With LDA, we obtain for tetragonal FeCuN (space group P4/nmm, tetragonal) (at 12 GPa) a magnetic moment per atom of 0.68 μ_B/atom.
With BLYP, we obtain for orthorhombic Hf5VPd4 (space group Cmmm, orthorhombic) a magnetic moment per atom of 0.12 μ_B/atom.
With LDA, we obtain for trigonal CaMn2P2 (space group P-3m1, trigonal) a magnetic moment per atom of 0.70 μ_B/atom.
Calculations on wolframite-type NiMoO4 with rMS-RPBEl (remark: not the ground state) yield a magnetic moment per atom of 0.33 μ_B/atom.
With PBEsol, we obtain for rhombohedral LaFeO3 (space group R-3c, rhombohedral) (at 7.5 GPa) a magnetic moment per atom of 0.53 μ_B/atom. In experiments on LaFeO3 (orthorhombic perovskite, Pnma) at ambient pressure, the saturation moment per atom is 0.0088 μB (single crystal, in a saturating field, weak ferromagnetic moment of canted antiferromagnet).
With LDA, we obtain for orthorhombic Ti2Rh2CoNi3 (space group Fmmm, orthorhombic) a magnetic moment per atom of 0.13 μ_B/atom.
With LDA, we obtain for Mn3Ge (space group I4/mmm) (-1% biaxial strain in the (100) plane) (remark: not the ground state) a magnetic moment per atom of 1.05 μ_B/atom. In the lab, unstrained Mn3Ge (D0_22, I4/mmm) shows a saturation moment per atom of 0.23 μB (298 K, composition Mn3.4Ge).
Calculations on hexagonal Ba2ZnCuP2 (space group P-6m2, hexagonal) with PBEsol yield a magnetic moment per atom of 0.02 μ_B/atom.
With r2SCAN, we obtain for TiVCo2P2 (space group P-4m2) a magnetic moment per atom of 0.17 μ_B/atom.
With PBEsol, we obtain for VCr (space group Pm-3m) (on the lattice of VMo) a magnetic moment per atom of 0.00 μ_B/atom.
With rVV10, we obtain for orthorhombic Ta2TiFe3Co3Si3 (space group Imm2, orthorhombic) a magnetic moment per atom of 0.42 μ_B/atom.
With PBEsol, we obtain for hexagonal GdCuO2 (space group P6_3/mmc, hexagonal) (at 4.5 GPa) a magnetic moment per atom of 1.75 μ_B/atom.
Calculations on hexagonal PuCl3 (space group P6_3/m, hexagonal) (+4.5% biaxial strain in the (0001) plane) with HSE06 yield a magnetic moment per atom of 1.25 μ_B/atom.
With HSE06, we obtain for tetragonal Co2B (space group I4/mcm, tetragonal) (+1.6% biaxial strain in the (001) plane) a magnetic moment per atom of 1.02 μ_B/atom. In the lab, Co2B (I4/mcm) shows a net moment of 0.54 μB/atom (at a low temperature, by magnetometry, on a single crystal).
With LDA, we obtain for orthorhombic MnCoPtNi (space group Pmmm, orthorhombic) (+0.75% biaxial strain in the (001) plane) a magnetic moment per atom of 1.38 μ_B/atom.
With r²SCAN-L, we obtain for fct FePt (+2% uniaxial strain along [100]) a magnetic moment per atom of 1.69 μ_B/atom. Experiment gives unstrained FePt (P4/mmm) a net moment of 1.7 μB/atom.
Calculations on orthorhombic LiFeF4 (space group Cmmm, orthorhombic) (+1.6% uniaxial strain along [100]) with MS1 yield a magnetic moment per atom of 0.00 μ_B/atom.
Calculations on cubic CoPt3 (space group Pm-3m, cubic) with PBEsol yield a magnetic moment per atom of 0.70 μ_B/atom. Experimentally, it has a saturation moment per atom of 0.7 μB.
With optB86b-vdW+SOC, we obtain for Sc2MnFeAu8 (space group I4/mmm) a magnetic moment per atom of 0.59 μ_B/atom.
Calculations on tetragonal CoPt4Zn (space group P4/mmm, tetragonal) with HSE06 yield a magnetic moment per atom of 0.46 μ_B/atom.
With LDA, we obtain for cubic ZrIrCoAl (space group F-43m, cubic) (remark: doubtful: the smearing may have much effect on the result) a magnetic moment per atom of 0.15 μ_B/atom.
Calculations on NbVAu8 (space group Cmmm) with PBEsol yield a magnetic moment per atom of 0.00 μ_B/atom.
Calculations on cubic Sr2FeTaO6 (space group Fm-3m, cubic) with PBEsol (remark: not the ground state) yield a magnetic moment per atom of 0.48 μ_B/atom.
Calculations on MgMn2P2 (space group P-3m1) with PBEsol yield a magnetic moment per atom of 0.42 μ_B/atom.
Calculations on tetragonal CrRh2Sn (space group I4/mmm, tetragonal) with MS0 yield a magnetic moment per atom of 0.00 μ_B/atom.
With PBEsol+SOC, we obtain for tetragonal CoNiTe2O2 (space group P4mm, tetragonal) (-1.2% biaxial strain in the (001) plane) a magnetic moment per atom of 0.12 μ_B/atom.
Calculations on monoclinic GdNbO4 (space group P2/c, monoclinic) with PBEsol+SOC yield a magnetic moment per atom of 1.16 μ_B/atom.
Calculations on Ru3Cu2Ag (space group P3m1) (on the lattice of Ru3Ir2Ag) with HSE06 yield a magnetic moment per atom of 0.42 μ_B/atom.
With r²SCAN+rVV10, we obtain for tetragonal Ti3ReAu2 (space group P4/mmm, tetragonal) a magnetic moment per atom of 0.17 μ_B/atom.
Calculations on orthorhombic VPt5 (space group Cmmm, orthorhombic) (on the lattice of TiPt5) with rev-vdW-DF2 yield a magnetic moment per atom of 0.11 μ_B/atom.
With HSE06, we obtain for pyrochlore Lu2V2O7 (-1.2% uniaxial strain along [110]) a magnetic moment per atom of 0.18 μ_B/atom. When Lu2V2O7 (Fd-3m) is measured, the net moment is 0.176 μB/atom (at 5 K, by magnetisation measurements, on a polycrystal).
With optB88-vdW, we obtain for Ba3Mn2S6 (space group I4/mmm) a magnetic moment per atom of 0.74 μ_B/atom.